With PBEsol, we obtain for PtNiSi2 (space group Pmc21) (+3% shear strain between [100] and [010]) a computed band gap of 0.00 eV.
With revPBE, we obtain for Li2PbO2 (space group C2/c) a computed band gap of 2.34 eV.
Calculations on a sheet of MoSSe (+1.2% uniaxial strain along a shortest lattice vector) with PBE yield a computed band gap of 1.46 eV.
With mBJ, we obtain for C6Cs2IrLiN6 (space group Fm-3m, cubic) (under biaxial strain of +3.6% in the (001) plane) a computed band gap of 6.16 eV.
With GFN1-xTB (tight binding), we obtain for Ag3Br2Cl (space group P-3m1, trigonal) a computed band gap of 1.77 eV.
Calculations on a 2D sheet of GaInS2 (fixed InGaSe2 cell) with HSEsol yield a computed band gap of 2.10 eV.
With PBEsol, we obtain for C2K2Pt (space group P-3m1, trigonal) a computed band gap of 0.86 eV.
With GW (G0W0 from PBE), we obtain for AlGa2Sb3 (space group P3m1, trigonal) a computed band gap of 0.70 eV.
With r²SCAN, we obtain for YSc4GaN6 (space group Cm) (+0.5% biaxial strain in the (100) plane) a computed band gap of 0.87 eV.
With LDA, we obtain for FeMn2Pd3 (space group Cmmm, orthorhombic) (shear strain of +3.6% between the [100] and [001] directions) a computed band gap of 0.00 eV.
Calculations on TiS2 (space group P63/mmc) with r²SCAN+rVV10 yield a computed band gap of 0.00 eV. In the lab, TiS2 (P-3m1) shows a band gap of 0.3 eV (give or take 0.1, an indirect gap, at an unstated temperature, by angle-resolved photoemission, on a nearly stoichiometric sample).
Calculations on AuCuAl4 (space group I422) (+1% uniaxial strain along [001]) with PBEsol yield a computed band gap of 0.00 eV.
Calculations on AlCu2InO4 (space group P-3m1, trigonal) (biaxially strained by +1.6% in the (0001) plane, cell otherwise fixed) with r²SCAN yield a computed band gap of 0.98 eV.
Calculations on BrClK2 (space group R-3m, rhombohedral) (-1.5% [11-20] uniaxial strain) with HSE06@PBE yield a computed band gap of 5.59 eV.
With HSE06@PBE, we obtain for octalithium silicate (space group P63cm, hexagonal) (shear strain of +1.5% between the [11-20] and [1-100] directions) a computed band gap of 6.34 eV.
Calculations on CrSi (space group P213) (+0.5% uniaxial strain along [111]) with PBE yield a computed band gap of 0.00 eV. As measured, unstrained CrSi (P213) has a band gap of 0 eV (metallic, no gap).